{"compound": "orthorhombic silica", "space_group": "Pna21, orthorhombic", "system": "uniaxially strained by +3.6% along [001], zero transverse strain", "method": "DFT (PBEsol)", "mean distance to the nearest neighbour [Å]": 1.630, "shortest distance from O to its first shell of neighbours [Å]": 1.629, "longest distance from O to its first shell of neighbours [Å]": 1.632}
{"compound": "PbBiSbTe4", "space_group": "I-4m2", "system": "at 2 GPa", "method": "r2SCAN meta-GGA", "lattice constant a [Å]": 6.211, "lattice constant c [Å]": 12.45, "density [g/cm³]": 7.252, "mean distance to the nearest neighbour [Å]": 3.081, "shortest distance from Te to its first shell of neighbours [Å]": 3.068, "longest distance from Te to its first shell of neighbours [Å]": 3.155}
{"compound": "half-Heusler GeHfPt", "space_group": "F-43m, cubic", "method": "DFT (PBE)", "calculated band gap [eV]": 1.10}
{"compound": "SC16 gallium arsenide", "space_group": "Pa-3, cubic", "measured": "GaAs (F-43m): volume = 22.59 Å³/atom (diffraction)", "method": "revPBE", "volume [Å³/atom]": 22.9}
{"compound": "cubic potassium hexachlororhenate", "space_group": "Fm-3m, cubic", "system": "at the lattice parameters of K2ReBr6", "method": "PBE0@PBE", "calculated band gap [eV]": 3.72}
{"compound": "trigonal AsIrPPb", "space_group": "P3m1, trigonal", "method": "PET-OMAD-S (machine-learned potential)", "remark": "doubtful: it relaxed to a cell whose proportions differ from the given one's by over 8%", "volume [Å³/atom]": 23.7}
{"compound": "hexagonal MnZn3", "space_group": "P63/mmc, hexagonal", "system": "+1% axial strain in the [1-100] direction", "method": "CHGNet 0.3.0 (machine-learned potential)", "energy relative to the unstrained cell [meV/atom]": 0.121, "uniaxial stress, positive in tension [GPa]": 0.298}
{"compound": "tetragonal CoFe3NiPt", "space_group": "P4mm, tetragonal", "method": "DFT (PBEsol)", "net moment [μB/atom]": 1.79}
{"compound": "tetragonal CeCsO2", "space_group": "P4/mmm, tetragonal", "system": "-1% axial strain in the [001] direction", "method": "DFT-LDA", "mean transverse strain [%]": 0.101}
{"compound": "cubic barium stannate", "space_group": "Pm-3m, cubic", "system": "+2% (111) biaxial strain", "measured": "unstrained BaSnO3 (Pm-3m): volume = 13.87 Å³/atom (diffraction)", "method": "DFT (PBEsol)", "volume [Å³/atom]": 14.4}
{"compound": "orthorhombic AgCsO", "space_group": "Cmcm, orthorhombic", "method": "DFT (PBEsol)", "transverse speed of sound in a polycrystal [km/s]": 0.933, "elastic Debye temperature [K]": 102.3}
{"compound": "rhombohedral N4NbTa2Ti", "space_group": "R3m, rhombohedral", "system": "pressure: 6 GPa", "method": "PET-MAD-S 1.6 (machine-learned potential)", "volume [Å³/atom]": 10.2}